DFT results

ZrTiH2 (Pmm2); PBEsol; density of states N(E) averaged over approximately E$_{F}$ ± 0.4 eV 0.644 states/eV per atom
Lu$_{2}$C$_{2}$O$_{7}$ (C2/m); PBEsol; average C-site bond length (4 nearest neighbors) 1.405 Å
Si2GeO6 (C222); MACE-MPA-0+D3(BJ) (machine-learned potential); E$_{form}$ -2.57 eV/atom
LiCaSb (P4/nmm); WC; bulk modulus B 39 GPa
ordered Ga$_{0.5}$In$_{0.5}$N (R-3m); GW (G0W0 from PBEsol); theoretical minimum vertical band gap 1.283 eV [measured: Ga0.5In0.5N (alloy, wurtzite, P63mc): band gap = 1.75 eV (film, 295 K, optical absorption)]
Pd$_{3}$Pt$_{3}$GeSi$_{2}$ (P-6); PBEsol; theoretical density 13.19 g cm⁻³; nearest-neighbor distance averaged over all atoms 2.470 Å; lattice parameter a 6.486 Å; cell parameter along the c axis 3.570 Å; average Pt-site bond length (4 nearest neighbors) 2.446 Å
GeIn$_{2}$Te$_{4}$, two-dimensional structure, biaxially strained in plane by +0.75%; PBEsol; density of states N(E) averaged over approximately E$_{F}$ ± 0.2 eV 0.232 states/eV per atom; energy difference ΔE with respect to the unstrained lattice 0.870 meV per atom; average in-plane stress (tensile positive) 0.751 N/m
WC-type CrC (P-6m2), -3% biaxial strain in the (0001) plane; rSCAN; density of states N(E) averaged over approximately E$_{F}$ ± 0.2 eV 0.262 states/eV per atom; Fermi velocity averaged over the Fermi surface 4.199 10⁵ m/s; energy difference ΔE with respect to the unstrained lattice 36.04 meV per atom; avg. in-plane stress (+ = tension) -24.02 GPa